[r2SCAN meta-GGA] Y3ThN4 in Pm-3m, no. 221: formation energy = -1.91 eV per atom
[HSE06@PBE] Cd2PI in R3m, no. 160: calculated band gap = 0.83 eV
[vdW-DF-cx] CoNiSi4 in R-3m, no. 166, neutral cobalt monovacancy, 24-atom cell, chemical potentials of the pure elements (remark: doubtful: it includes the strain energy of another functional's geometry): formation energy = 2.85 eV
[r²SCAN+rVV10] Pb3Sn3S3Te2Se in Cm, neutral S-on-Pb antisite (site 2 of 2), 36-atom cell, from the pure elements (remark: doubtful: it includes the strain energy of another functional's geometry): formation energy = 1.76 eV
[DFT-LDA] FeNiB2 in Pmn2_1, no. 31, (010) facet, 10.2 Å thick film (remark: doubtful): density of states within about 0.2 eV of the Fermi level = 0.666 states/eV per atom
[DFT (PBEsol)] GeSi2N4 in P2_1/m, no. 11, (010) facet, 5.9 Å thick film: mean distance to the nearest neighbour = 1.692 Å, distance between the film's outermost nuclei = 4.954 Å, shortest distance between two atoms = 1.614 Å
[PET-OMat-S+D3(BJ) (machine-learned potential)] In3Al3AsP2Bi3 in Cm: formation energy = -0.03 eV per atom
[SevenNet-0 (machine-learned potential)] ordered Cd0.5Zn0.5O in R3m, no. 160, (11-20) facet, 8.4 Å thick film: surface energy = 0.60 J/m²
[GFN1-xTB (tight binding)] ordered MoS1.5Se0.5 in P-3m1, no. 164 (remark: doubtful: it relaxed to a cell whose proportions differ from the given one's by over 8%): calculated widest gap near the Fermi level = 0.212 eV, calculated gap between filled and empty levels = 0.212 eV [measured: MoS1.5Se0.5 (alloy, P63/mmc): optical gap 1.79 eV (1 layer, photoluminescence)]
[vdW-DF-cx] PdAu3, (111)-oriented slab, approx. thickness 9 Å, Cd instead of the outermost Au (remark: doubtful): density of states within about 0.2 eV of the Fermi level = 0.393 states/eV per atom
[rev-vdW-DF2] perovskite barium metastannate, potassium incorporated on the barium sublattice, dopant: K, 25% (remark: doubtful): net spin moment of the cell = 0.237 μB, largest spin moment on one atom = 0.018 μB
[PBE+D3(BJ)] ZnSe in P4/nmm: lattice constant a = 4.072 Å, lattice constant c = 5.193 Å, density = 5.567 g/cm³, mean distance to the nearest neighbour = 2.519 Å, mean spacing of the layers = 5.193 Å [measured: ZnSe (sphalerite, F-43m): density 5.264 g/cm³]
[HSE03] rock-salt lead monoselenide, (001) facet, 15.3 Å thick film: calculated smallest direct gap = 0.974 eV [measured: bulk PbSe (rocksalt, Fm-3m): smallest direct gap 0.29 eV (300 K)]
[SevenNet-0+D3(BJ) (machine-learned potential)] wurtzite AlN in P63mc: volume = 10.4 Å³ per atom [measured: volume 10.43 Å³/atom (diffraction)]
[DFT (PBEsol)] Ge6SiC in P3m1, no. 156, boron incorporated on the germanium sublattice (site 3 of 6), on 1 of 24 sublattice sites: density of states within about 0.4 eV of the Fermi level = 0.119 states/eV per atom
[DFT (PBEsol)] α-Sr2CrO4 in I4/mmm: volume = 12.7 Å³ per atom [measured: Sr2CrO4 (Pna21): volume 14.80 Å³/atom (diffraction)]